{"formula": "Hf2Co3Ni4", "sg": "C2/m", "xc": "PBEsol", "density of states within about 0.2 eV of the Fermi energy [states/eV per atom]": 0.923, "degree of spin polarisation around E_F [%]": -21.30, "largest on-site spin moment [μ_B]": 0.891}
{"formula": "Pd5 Re1 Si1", "sg": "#123", "xc": "r2SCAN", "E_form [eV per atom]": -0.14}
{"formula": "LaRu2Si2", "sg": "I4/mmm", "experimental value": "a = 4.22, c = 9.951 Å (diffraction)", "xc": "PBEsol", "calculated density [g/cm3]": 7.599, "average nearest-neighbour interatomic distance [angstrom]": 2.546, "unit cell dimension a [angstrom]": 4.199, "c [angstrom]": 9.847, "average distance from the La site to its 16 nearest neighbors [angstrom]": 3.250}
{"formula": "Au2 Ca4 O1", "sg": "#11", "xc": "HSE06", "calculated electronic band gap [eV]": 0.00}